Simulation summary

LDA run on fcc iridium finished: calculated band gap = 0.00 eV; vs measured: band gap 0 eV (fcc, a metal, no gap)
GGA-PBEsol run on Ti4C3N [Pm-3m, no. 221] finished: calculated band gap = 0.00 eV
GW (G0W0 from PBE) run on rocksalt calcium oxide [Fm-3m, no. 225], uniaxial [111] strain of +1.6% finished: calculated band gap = 5.92 eV; vs measured: unstrained CaO (Fm-3m): band gap 6.9 eV (direct, optical)
GGA-PBE run on TiTaAl2 [Pmmm, no. 47] finished: calculated band gap = 0.00 eV
PBEsol0 run on YPdBi (yttrium palladium bismuthide) [F-43m, no. 216], using the YNiBi cell parameters finished: calculated band gap = 1.05 eV; vs measured: unstrained YPdBi (F-43m): band gap 0.1 eV (4.6 K, scanning tunnelling spectroscopy)
GGA-PBE run on Be [P63/mmc], at 5 GPa finished: calculated band gap = 0.00 eV; vs measured: Be (P63/mmc) at ambient pressure: band gap 0 eV (a metal, no gap)
HSE06@PBE run on cubic BaF2 [Fm-3m] finished: calculated band gap = 8.96 eV; vs measured: band gap 11.0 eV (cubic fluorite)
r²SCAN run on HfWAlC [P-6m2, no. 187] finished: calculated band gap = 0.00 eV
HSE03 run on zinc-blende ZnSe [F-43m], +3% biaxial strain in the (110) plane finished: calculated band gap = 1.92 eV; vs measured: unstrained ZnSe (zincblende, F-43m): band gap 2.82 eV (0 K)
HSE06@PBE run on Sr2PI [R-3m, no. 166], using the Ca2PI cell parameters finished: calculated band gap = 1.75 eV
LDA run on Pt2Al3 [P-3m1, no. 164], uniaxial [0001] strain of +1% finished: calculated band gap = 0.00 eV
GW (G0W0 from PBE) run on BeTe (beryllium telluride) [F-43m, no. 216] finished: calculated band gap = 2.74 eV; vs measured: band gap 2.8 eV
GGA-PBEsol run on K2CuP [Cmcm] finished: calculated band gap = 1.08 eV
GW (G0W0 from PBE) run on zincblende gallium arsenide [F-43m, no. 216], uniaxial [110] strain of -1.2% finished: calculated band gap = 1.19 eV; vs measured: unstrained GaAs (F-43m): band gap 1.43 eV (bulk)
GGA-PBEsol run on zincblende gallium phosphide, biaxially strained by +0.8% in the (001) plane finished: calculated band gap = 1.32 eV; vs measured: unstrained GaP (F-43m): band gap 2.26 eV (approximate)
GW (G0W0 from PBEsol) run on C [Fd-3m], +2% biaxial strain in the (001) plane finished: calculated band gap = 4.68 eV; vs measured: unstrained C (diamond, Fd-3m): band gap 5.5 eV (298 K)